Calculated properties

With PBE+D3(BJ), we obtain for trigonal Cd2SeTe (P3m1, #156) (ε_biax = +0.8% in the (0001) plane) a volume per atom of 32.0 A^3/atom.
Calculations on monoclinic Na2LiSc3S6 (P2/m, #10) (pressurized to 20 GPa) with PET-MAD-S 1.6 (machine-learned potential) yield a volume per atom of 15.3 A^3/atom.
Experiment gives Mo2Se3Te (alloy, P63/mmc) an optical gap of 1.42 eV (1 layer, photoluminescence peak). With DFT (PBE), we obtain for trigonal Mo2Se3Te (P3m1, #156) a computed bandgap of 0.57 eV.
Calculations on Li3N (P6/mmm) (+1% uniaxial strain along [0001], other dimensions held) with DFT (PBEsol) (remark: without LO-TO splitting) yield a highest optical phonon frequency at Γ of 654 cm⁻¹.
Calculations on monoclinic CrTiCN (Cm, #8) (ε_biax = +1.5% in the (001) plane) with DFT-LDA yield a density of states within about 0.4 eV of the Fermi energy of 0.492 states/eV per atom and a largest on-site spin moment of 1.368 μB.
With DFT (PBE), we obtain for In2PSb (R3m) (+2% biaxial strain in the (0001) plane, other dimensions held) (remark: doubtful) an E_strain of 7.890 meV atom⁻¹.
When ZnO (P63mc) is measured, the volume is 11.90 Å³/atom (293 K, diffraction). Calculations on wurtzite ZnO with RPBE yield a volume per atom of 12.9 A^3/atom.
With rSCAN, we obtain for MgCu2-type Be2Ti (pressurized to 9 GPa) a density of states within about 0.2 eV of the Fermi energy of 0.324 states/eV per atom, a spin polarisation near the Fermi level of 40.32 % and a largest on-site spin moment of 0.873 μB.
With DFT (PBEsol), we obtain for trigonal CoRhNiAl3 (P3m1, #156) a density of states within about 0.2 eV of the Fermi energy of 0.631 states/eV per atom, a spin polarisation near the Fermi level of -3.71 %, a largest on-site spin moment of 0.341 μB, a Drude plasma energy ħω_p averaged over directions of 5.149 eV, an intraband plasma energy for polarisation parallel to the basal plane of 5.138 eV and a ħω_p,c of 5.170 eV.
Calculations on trigonal Zr2NbCN2 (P-3m1, #164) with vdW-DF (remark: doubtful: it includes the strain energy of another functional's geometry) yield a ΔE_f of -1.41 eV per atom.
Calculations on trigonal PbTiCSn (P3m1, #156) with DFT-LDA yield a volume per atom of 20.6 A^3/atom.
With DFT (PBEsol), we obtain for Nb3WIr4Si4 (Pm) a ΔE_f of -0.79 eV per atom.
With r2SCAN meta-GGA, we obtain for orthorhombic ScAlN2 (Pna21, #33) a ρ of 3.423 g cm⁻³, a ⟨d_NN⟩ of 1.933 angstrom, a unit-cell edge length a of 5.757 angstrom, a unit-cell edge length b of 6.757 angstrom, a unit-cell edge length c of 4.986 angstrom and a minimum pair distance r_min around Al sites of 1.876 angstrom.
Calculations on rhombohedral CsPt2S3 (R-3m, #166) with r2SCAN meta-GGA yield an electron effective mass m* of 0.53 mₑ.
Calculations on a sheet of TiVSe2Te2 (+1% biaxial strain in its plane) with DFT (PBEsol) yield a ⟨d_NN⟩ of 2.562 angstrom, a vertical distance between the top and bottom atoms of 3.286 angstrom, a shortest Ti–X distance (X in the first shell) of 2.492 angstrom and a maximum first-shell bond length around titanium of 2.772 angstrom.
With DFT (PBE), we obtain for rhombohedral Mn3SbBi (R-3m, #166) a volume per atom of 18.6 A^3/atom.